With r2SCAN+U, we obtain for tetragonal Ba2CuTeO6 (space group I4/mmm, No. 139) a calculated smallest valence-to-conduction band separation at the same k-point of 1.64 eV and a calculated energy gap including spin-orbit interaction of 1.39 eV.
With r2SCAN+rVV10, we obtain for monoclinic As5Te7I (space group Cm, No. 8) a calculated smallest valence-to-conduction band separation at the same k-point of 0.52 eV and a calculated energy gap including spin-orbit interaction of 0.34 eV.
With DFT-HSE06, we obtain for rhombohedral Na2HfCl6 (sodium hafnium chloride) (space group R-3, No. 148) a calculated smallest valence-to-conduction band separation at the same k-point of 5.58 eV, a calculated energy gap including spin-orbit interaction of 5.45 eV and a calculated smallest same-k valence-to-conduction gap with SOC of 5.51 eV.
With DFT-HSE06, we obtain for HfI2Br2 (space group P2/c) a calculated smallest valence-to-conduction band separation at the same k-point of 3.35 eV, a calculated energy gap including spin-orbit interaction of 2.99 eV and a calculated smallest same-k valence-to-conduction gap with SOC of 3.16 eV.
Calculations on orthorhombic RbCu4Br7 (rubidium copper bromide) (space group Pmn21, No. 31) with DFT-HSE06 yield a calculated smallest valence-to-conduction band separation at the same k-point of 0.08 eV.
With DFT-HSE06, we obtain for CoF3 (space group C2/m) a calculated smallest valence-to-conduction band separation at the same k-point of 4.23 eV.
Calculations on monoclinic TlCu2BrCl2 (space group P21/m, No. 11) with DFT-HSE06 yield a calculated smallest valence-to-conduction band separation at the same k-point of 3.40 eV, a calculated energy gap including spin-orbit interaction of 3.10 eV and a calculated smallest same-k valence-to-conduction gap with SOC of 3.26 eV.
With DFT-HSE06, we obtain for rhombohedral ZnP2N4 (space group R-3, No. 148) a calculated smallest valence-to-conduction band separation at the same k-point of 6.00 eV and a calculated energy gap including spin-orbit interaction of 5.91 eV.
With DFT-HSE06, we obtain for triclinic MgTi4O8 (magnesium titanium oxide) (space group P1, No. 1) a calculated smallest valence-to-conduction band separation at the same k-point of 1.57 eV.
With DFT-HSE06, we obtain for trigonal LaScTeO6 (space group P-31c, No. 163) a calculated smallest valence-to-conduction band separation at the same k-point of 5.44 eV, a calculated energy gap including spin-orbit interaction of 5.32 eV and a calculated smallest same-k valence-to-conduction gap with SOC of 5.45 eV.
Calculations on trigonal TlMgScCl6 (thallium magnesium scandium chloride) (space group P-31c, No. 163) with DFT-HSE06 yield a calculated smallest valence-to-conduction band separation at the same k-point of 4.63 eV, a calculated energy gap including spin-orbit interaction of 4.47 eV and a calculated smallest same-k valence-to-conduction gap with SOC of 4.58 eV.
With DFT-HSE06, we obtain for triclinic Sr5Ca3Mn5Ti3O24 (space group P1, No. 1) a calculated smallest valence-to-conduction band separation at the same k-point of 2.08 eV.
Calculations on hexagonal CoAuSe2 (cobalt gold selenide) (space group P63/mmc, No. 194) with DFT-HSE06 yield a calculated smallest valence-to-conduction band separation at the same k-point of 1.84 eV, a calculated energy gap including spin-orbit interaction of 0.34 eV and a calculated smallest same-k valence-to-conduction gap with SOC of 1.81 eV.
With DFT-r2SCAN, we obtain for triclinic Ag5Au3S4 (silver gold sulfide) (space group P1, No. 1) a calculated smallest valence-to-conduction band separation at the same k-point of 1.23 eV and a calculated energy gap including spin-orbit interaction of 0.81 eV.
Calculations on Na2ZnMnO4 (space group P2/m) with DFT-HSE06 yield a calculated smallest valence-to-conduction band separation at the same k-point of 2.72 eV.
With r2SCAN+rVV10, we obtain for tetragonal BeSiSb2 (space group I-42d, No. 122) a calculated smallest valence-to-conduction band separation at the same k-point of 0.99 eV and a calculated energy gap including spin-orbit interaction of 0.40 eV.
With DFT-HSE06, we obtain for monoclinic Nb2SiTe4 (space group P21/c, No. 14) a calculated smallest valence-to-conduction band separation at the same k-point of 0.59 eV, a calculated energy gap including spin-orbit interaction of 0.35 eV and a calculated smallest same-k valence-to-conduction gap with SOC of 0.57 eV. Measurements on Nb2SiTe4 (monoclinic layered, P21/c) find a band gap of 0.39 eV (77 K, scanning tunnelling spectroscopy).
Calculations on trigonal Ba2(OH)2ICl (space group P3m1, No. 156) with DFT-HSE06 yield a calculated smallest valence-to-conduction band separation at the same k-point of 4.70 eV, a calculated energy gap including spin-orbit interaction of 4.35 eV and a calculated smallest same-k valence-to-conduction gap with SOC of 4.35 eV.
Calculations on Sr2Ni2ZrS5 (space group C2/m) with DFT-HSE06 yield a calculated smallest valence-to-conduction band separation at the same k-point of 0.34 eV.
Calculations on monoclinic MnSeO3 (space group P21/c, No. 14) with DFT-HSE06 yield a calculated smallest valence-to-conduction band separation at the same k-point of 4.34 eV.
With DFT-HSE06, we obtain for triclinic C14H17BF2N4 (space group P-1, No. 2) a calculated smallest valence-to-conduction band separation at the same k-point of 1.44 eV and a calculated energy gap including spin-orbit interaction of 1.42 eV.
With DFT-HSE06, we obtain for K2NaHoCl6 (space group P21/c) (remark: 4f levels left out) a calculated smallest valence-to-conduction band separation at the same k-point of 7.03 eV.
With GW (G0W0@r2SCAN), we obtain for monoclinic CsAsF4 (space group P21, No. 4) a calculated smallest valence-to-conduction band separation at the same k-point of 8.69 eV, a Z_VBM of 0.82, a Z_CBM of 0.86, a calculated energy gap including spin-orbit interaction of 8.66 eV and a calculated smallest same-k valence-to-conduction gap with SOC of 8.67 eV.
Calculations on orthorhombic SrBeTh2N4 (strontium beryllium thorium nitride) (space group Cmcm, No. 63) with DFT-HSE06 yield a calculated smallest valence-to-conduction band separation at the same k-point of 2.42 eV, a calculated energy gap including spin-orbit interaction of 1.63 eV and a calculated smallest same-k valence-to-conduction gap with SOC of 2.18 eV.
With DFT-HSE06, we obtain for rhombohedral KIn(CO3)2 (space group R-3, No. 148) a calculated smallest valence-to-conduction band separation at the same k-point of 6.07 eV and a calculated energy gap including spin-orbit interaction of 5.40 eV.
Calculations on MgBeTe2 (space group I-42d) with DFT-HSE06 yield a calculated smallest valence-to-conduction band separation at the same k-point of 2.86 eV, a calculated energy gap including spin-orbit interaction of 2.58 eV and a calculated smallest same-k valence-to-conduction gap with SOC of 2.58 eV.
Calculations on trigonal K2Tl4O7 (potassium thallium oxide) (space group P-31m, No. 162) with DFT-r2SCAN yield a calculated smallest valence-to-conduction band separation at the same k-point of 0.46 eV and a calculated energy gap including spin-orbit interaction of 0.37 eV.
Calculations on orthorhombic LiScPaS4 (lithium scandium protactinium sulfide) (space group Imma, No. 74) with DFT-HSE06 yield a calculated smallest valence-to-conduction band separation at the same k-point of 1.39 eV.
With DFT-HSE06, we obtain for monoclinic PdAuTeO6 (space group C2/c, No. 15) a calculated smallest valence-to-conduction band separation at the same k-point of 1.39 eV and a calculated energy gap including spin-orbit interaction of 1.28 eV.
Calculations on monoclinic C16H14CaO8 (space group C2/c, No. 15) with DFT-HSE06 yield a calculated smallest valence-to-conduction band separation at the same k-point of 4.17 eV and a calculated energy gap including spin-orbit interaction of 4.10 eV.
With r2SCAN+rVV10, we obtain for triclinic C14H22Cl4N4 (space group P-1, No. 2) a calculated smallest valence-to-conduction band separation at the same k-point of 3.11 eV.
Calculations on Pr2Ru2O7 pyrochlore with DFT-HSE06 (remark: 4f levels left out) yield a calculated smallest valence-to-conduction band separation at the same k-point of 1.67 eV. In experiments on it, the band gap is 0.25 eV (at an unstated temperature, from the optical conductivity).